First-principles data

PBE0 gives B<sub>2</sub>AsSb (P-4m2) (-2.25% biaxial strain in the (001) plane, other dimensions held) a calculated band gap of 1.9 eV.
HSE06@PBE gives MgCN2 (C2/m) a calculated band gap of 5.0 eV.
LDA (VWN) predicts that wurtzite BeTe has a calculated band gap of 2.2 eV. Measurements on BeTe (zincblende, F-43m) find a band gap of 2.7 eV.
DFT-LDA predicts that CsCl-type MoTa has a calculated band gap of 0.0 eV.
HSE06@PBE predicts that Li<sub>2</sub>CN<sub>2</sub> (I4/mmm) (-1% uniaxial strain along [001]) has a calculated band gap of 4.8 eV.
revPBE gives Ga (Cmce) (at 5 GPa) a calculated band gap of 0.0 eV. As measured, Ga (Cmce) at ambient pressure has a band gap of 0 eV (a metal, no gap).
HSE06@PBE predicts that rutile GeO<sub>2</sub> (P4<sub>2</sub>/mnm) has a calculated band gap of 3.4 eV. As measured, it has a band gap of 4.68 eV (rutile).
HSE06@PBE predicts that hexagonal Y<sub>2</sub>O<sub>2</sub>S (P-3m1) has a calculated band gap of 4.2 eV. As measured, Y2O2S (P-3m1) has a band gap of 4.7 eV.
HSE predicts that Zn<sub>2</sub>MgS<sub>3</sub> (P3m1) has a calculated band gap of 3.6 eV.
TPSS predicts that SiPt (Pmma) has a calculated band gap of 0.0 eV. As measured, SiPt (phase not stated) has a band gap of 0 eV (metallic, no gap).
PBE0 gives Cu<sub>2</sub>O (Pn-3m) (-1.5% biaxial strain in the (001) plane) a calculated band gap of 2.7 eV. Experimentally, unstrained Cu2O (Pn-3m) has a band gap of 2.02 eV.
GGA-PBEsol gives Sn<sub>2</sub>Li<sub>5</sub> (R-3m) a calculated band gap of 0.0 eV.
GW (G₀W₀@PBEsol) gives halite (NaCl) (at 4 GPa) a calculated band gap of 8.5 eV. When NaCl (Fm-3m) at ambient pressure is measured, the band gap is 9.1 eV.
GGA-PBEsol predicts that dolomite MgCaC<sub>2</sub>O<sub>6</sub> (R-3) has a calculated band gap of 5.0 eV.
r²SCAN gives NbTa2VC4 (P4/mmm) (on the lattice of HfTa2VC4) a calculated band gap of 0.0 eV.
mBJ predicts that KMgH3 (Pm-3m) has a calculated band gap of 4.9 eV.
PW91 gives NbVCN (P3m1) (on the lattice of HfNbCN) a calculated band gap of 0.0 eV.
r²SCAN+D3(BJ) gives K4Br3Cl (Pm-3m) a calculated band gap of 5.3 eV.
DFT-LDA gives AlIn<sub>2</sub>N<sub>3</sub> (Imm2) (on the lattice of Ga2AlN3) a calculated band gap of 1.7 eV.
HSE06@PBE predicts that Na<sub>4</sub>Br<sub>3</sub>F (Pm-3m) has a calculated band gap of 5.9 eV.
HSE gives CuNa<sub>2</sub>KO<sub>2</sub> (I4mm) (at 12 GPa) a calculated band gap of 3.5 eV.
HSE06@PBE predicts that AgGaS2 (I-42d) (on the lattice of AgGaSe2) has a calculated band gap of 1.7 eV. In experiments on unstrained AgGaS2 (I-42d), the band gap is 2.6 eV.
HSE predicts that La<sub>2</sub>PSe (P4/mmm) has a calculated band gap of 0.0 eV.
HSE06@PBE gives GaBP2 (P3m1) (+3% biaxial strain in the (0001) plane, other dimensions held) a calculated band gap of 1.3 eV.
DFT-LDA predicts that ZnO (F-43m) (+2% uniaxial strain along [001], other dimensions held) has a calculated band gap of 0.6 eV. In the lab, unstrained ZnO (zinc blende, F-43m) shows a band gap of 3.27 eV.
HSE06@PBE predicts that zincblende ZnS (F-43m) (at 4.5 GPa) has a calculated band gap of 3.7 eV. In the lab, ZnS (zincblende, F-43m) at ambient pressure shows a band gap of 3.54 eV (300 K, direct).
LDA (VWN) gives BaCl2 (Fm-3m) (on the lattice of SrCl2) a calculated band gap of 5.4 eV.
rSCAN predicts that hexagonal LaCl<sub>3</sub> (-1.5% biaxial strain in the (0001) plane) has a calculated band gap of 4.6 eV. In the lab, unstrained LaCl3 (P63/m) shows an optical gap of 6.53 eV (10 K, luminescence excitation spectrum).
GW (G₀W₀@PBE) gives HgF<sub>2</sub> (Fm-3m) a calculated band gap of 2.5 eV.
PBE0@PBE predicts that Zn2SeTe (R3m) has a calculated band gap of 2.1 eV. When ZnSe0.5Te0.5 (alloy, F-43m) is measured, the band gap is 2.12 eV.
PW91 gives PtCu (P-6m2) a calculated band gap of 0.0 eV.
rSCAN predicts that GaBiN<sub>2</sub> (P-4m2) has a calculated band gap of 0.0 eV.